Computed values

- PtS2 in R-3m: DFT-HSE06 calculated E_gap 1.80 eV; vs expt.: PtS2 (P-3m1): band gap = 0.7 eV (powder, quoted from Hulliger)
- Th₅Si₄ in No. 92: DFT-r2SCAN ΔH_f -0.67 eV atom⁻¹
- Mg₂Pd₂Ga in No. 71, (013)-oriented surface: DFT-r2SCAN vacuum work function 3.94 eV
- Sr₃Ga₂O₆ in No. 139: derived from HSE06, and from the study of self-trapping (r²SCAN, with the carrier's self-interaction removed), with any spin-orbit correction calculated conduction band minimum relative to the small hole polaron level, with any spin-orbit correction to E_g 2.03 eV
- Sb2TeS2 in R3m, (11-20) surface: r²SCAN+rVV10 surface formation energy 0.44 J m-2
- Li₂In₂SiS₆ in No. 9, (111̄)-oriented surface: r²SCAN+rVV10 (remark: may be polar) surface formation energy 0.56 J m-2
- Zn₂AsN₃ in No. 36: DFT-r2SCAN r2SCAN high-frequency relative permittivity 5.76
- CaSiP₂ in No. 92, gap: HSE06, wavelength: 589, thickness: 500: r²SCAN with independent particles and HSE06's gap polarization-dependent absorption edge shift 0.11 eV, α(589 nm) 0.26 per μm, photovoltaic efficiency limit for an absorber thickness of 500 nm 13.2 %, high-frequency dielectric constant ε_∞ in the independent-particle approximation 8.53
- Ag₂Al₂SeS₃ in No. 5, temperature: 300, carriers: holes, doping: 19: AMSET in r²SCAN with spin-orbit coupling p-type carrier mobility at room temperature computed with AMSET 7 cm² V⁻¹ s⁻¹, Seebeck coefficient calculated with AMSET at room temperature and a hole concentration of 10¹⁹ cm⁻³ 473 uV/K, maximum p-type power factor at room temperature from AMSET 19.9 μW/(cm K²)
- Rb2AgVSe4 in Fddd: DFT-r2SCAN r2SCAN high-frequency relative permittivity 4.99
- Fe₂CoSn in No. 216, Br interstitial (Brᵢ): DFT-r2SCAN lattice volume expansion due to a single bromine interstitial 37.7 Å^3, net spin moment change of the simulation cell after inserting one bromine atom 4 μB
- CuAlP₂S₆ in No. 146: the study of doping limits (r²SCAN+rVV10, against HSE06's band edges) CBM energy minus n-type Fermi-level pinning energy 1.90 eV, p-type doping limit above the VBM 1.06 eV
- columbite-type magnesium metavanadate, Li interstitial (Liᵢ): DFT-r2SCAN E_b of one added Li atom 1.98 eV, insertion voltage for a single Li atom 1.98 V, lattice volume expansion due to a single lithium interstitial 5.3 Å^3, net spin moment change of the simulation cell after inserting one lithium atom 1 μB
- CuHg₂InSe₄ in No. 121: r²SCAN+rVV10 net magnetic moment μ 0.00 μB per atom
- CsCl-type CaPd in No. 221: DFT-r2SCAN bulk modulus B_0 61 GPa
- Ga₃AlN₄ in No. 6, (011)-oriented surface: r²SCAN+rVV10 surface formation energy 2.23 J m-2
- LiZnAsO4 in R3: r²SCAN+rVV10 crystal density 3.99 g/cc, E_hull (compound itself excluded from the hull) -18 meV/atom, cohesive energy (E_coh) 4.33 eV atom⁻¹
- MnPdO₄ in No. 14, (111̄)-oriented surface: DFT-r2SCAN (remark: on (11−1), with the saddle 1.18 eV below the gas) dissociative adsorption barrier of gas-phase H₂O with the functional used in this calculation 0.00 eV
- Zr5Ge2Bi2 in Cmce: DFT-r2SCAN ΔH_f -0.72 eV atom⁻¹
- CuInTeS in Cc, carriers: holes: HSE06 with spin-orbit coupling where it matters, at 300 K valence-band DOS effective mass m_d* from HSE06 0.62 m_0
- TaIr₃Al₂ in No. 123, (001)-oriented surface: RPBE (remark: on the second side of (001), with the saddle 0.14 eV below the gas) RPBE energy barrier for dissociative chemisorption of H₂O(g) 0.00 eV
- Sr₄ZrN₄ in No. 2: DD-r²SCANH with spin-orbit coupling DD-r²SCANH E_g(min. direct) − E_g(fundamental) 0.14 eV
- Ni₁₅CoSi₈O₃₂ in No. 12: r²SCAN+U largest atom-resolved magnetic moment 2.61 μB, magnetic polarization J 0.02 T, energy advantage of parallel spin alignment over the best alternative arrangement -2 meV per magnetic atom
- Ba₂Cd(BO₃)₂ in No. 12, start: r²SCAN: G0W0@r²SCAN minimum direct G0W0 band gap (r2SCAN starting point) 5.88 eV, ΔE_g (direct minus fundamental, G0W0 from r²SCAN) 0.00 eV
- TiWCu in No. 129, (001)-oriented surface: the study of adsorption in BEEF-vdW (on RPBE's structures) BEEF-vdW ensemble uncertainty in the H adsorption energy 0.10 eV
- A15 Nb₃Bi, (210)-oriented surface: DFT-r2SCAN vacuum work function 4.02 eV
- Fe₆Ga₂Al in No. 164: DFT-r2SCAN ΔH_f -0.07 eV atom⁻¹
- α-Sr₂VO₄ in No. 139: HSEsol calculated E_gap 2.17 eV; vs expt.: Sr2VO4 (I4/mmm): band gap = 0.2 eV (film, optical conductivity)
- ScAsO₃ in No. 160: r²SCAN+rVV10 crystal density 3.89 g/cc, E_hull (compound itself excluded from the hull) 44 meV/atom, cohesive energy (E_coh) 5.74 eV atom⁻¹
- TbPd₅In₂ in No. 139: DFT-r2SCAN volume 17.4 A^3/atom
- Sr16HfGe15O48 in Fm-3m, (100) surface: DFT-r2SCAN surface formation energy 1.22 J m-2
- Zr3Ge in P42/n: DFT-r2SCAN volume 21.1 A^3/atom